DFT results

compound & space group & system & experimental value & theory & result \\
\hline
LaSi2P6 & Cmc21 & C on P's site, site 4a at 0 0.16 0.72 & - & r2SCAN with HSE06 band edges & ε(0/−) − E_v 0.43 eV; E_c − ε(0/−) 1.03 eV \\
Er & P6₃/mmc, no. 194 & (10-10) surface plane, Er-terminated, with Er beneath & Er (P63/mmc): work function = 3.25 eV (polycrystal, experimental value quoted from Rare Earth Metals and Alloys) & r2SCAN & E_vac − E_F 3.36 eV \\
HgZn3Te4 & Pmn21 & (100) surface, ending in Te over 2 Zn, from the bulk band edges & - & r2SCAN+rVV10 & valence band maximum below the vacuum level 5.18 eV \\
YRu₂Ge₂ & I4/mmm, no. 139 & point defect V_Ru[0], in the ruthenium-rich limit & - & r2SCAN & defect formation energy (no ionic relaxation) 1.72 eV; ΔM_net 0.0 μB \\
ordered Ba₀.₅Sr₀.₅AgTeF & P4mm, no. 99 & point defect O_F & - & HSE06 & ε(0/−) − E_v 0.07 eV; E_c − ε(0/−) 2.22 eV \\
alpha-RuP₄ & P2₁/c, no. 14 & point defect V_Ru[0], in the ruthenium-rich limit & - & r2SCAN & defect formation energy (no ionic relaxation) 4.85 eV; ΔM_net 0.0 μB \\
AgMnP₂S₆ & C2, no. 5 & - & - & r2SCAN+rVV10 & E_exfol 16.6 meV/Å²; energy cost per atom of exfoliating a layer 53 meV atom⁻¹; monolayer ionization energy 6.00 eV; electron affinity of the monolayer 5.85 eV; layer thickness z_max − z_min from atomic coordinates 3.39 Å \\
ordered BeTe₀.₅S₀.₅ & I-42d, no. 122 & point defect Al_Be & - & r2SCAN with HSE06 band edges & ε(+/0) − E_v 2.85 eV; E_c − ε(+/0) 0.14 eV; ε(0/−) − E_v 2.91 eV; E_c − ε(0/−) 0.08 eV \\